formula, symmetry, system, measured, theory, remark, calculated minimum direct band gap [eV]
4H-SnS2, P63mc, -, SnS2 (P-3m1): smallest direct gap 2.88 eV (optical measurement), HSE06@PBE, -, 2.193
hexagonal AlB3In2N6, "P-6, no. 174", -, -, HSEsol, -, 3.130
hexagonal boron nitride (BN), "P63/mmc, no. 194", "under biaxial strain of +2% in the (0001) plane, other dimensions fixed", "BN (hexagonal (layered), P63/mmc): smallest direct gap 6.42 eV (film, 300 K, photocurrent excitation spectroscopy)", rVV10, -, 3.439
hexagonal MoSSe, "P-6m2, no. 187", -2.25% isotropic strain within the (0001) plane, -, PBE+D3(BJ), -, 1.154
CaSc2Si2O8, P-3c1, -0.8% biaxial strain in the (0001) plane, -, HSE06, -, 6.369
tetragonal ordered Cs0.5Rb0.5I, "P4/mmm, no. 123", -, -, HSE06, -, 4.617
monoclinic HfPtS2Te2, "Pm, no. 6", +2% isotropic strain within the (001) plane, -, rev-vdW-DF2, doubtful: the gap is so narrow that the bands may be crossed or inverted, 0.198
cubic AlLaO6PbTi, "F-43m, no. 216", -, -, HSEsol, -, 4.108